Simulation summary

Ta3Ag2Au [C2/m] by WC (remark: doubtful: it includes the strain energy of another functional's geometry) => mixing energy relative to TaAu and TaAg in the P4/mmm structure -10.80 meV atom⁻¹
antiperovskite Sc3InN [Pm-3m], -3.6% uniaxial strain along [110] by GGA-PBEsol => volume 17 Å^3/atom [lab value: unstrained Sc3InN (Pm-3m): volume = 17.60 Å³/atom (diffraction)]
Ba$_{2}$N$_{2}$Br [No. 15], ε = -2.4% along [100], all other strain components zero by HSE06 hybrid DFT => calculated E$_{gap}$ 0.0 eV
Li2HgBr4 [I-42m], at 0.5 GPa by r2SCAN meta-GGA => frequency of the lowest Γ-point optical mode (negative values denote imaginary frequencies) 43.98 cm-1, orientationally averaged electronic relative permittivity ε$_{r}$,∞ 3.396, n$_{avg}$ (long-wavelength limit, mean over directions) 1.843, linear birefringence (e-ray index minus o-ray index) 0.004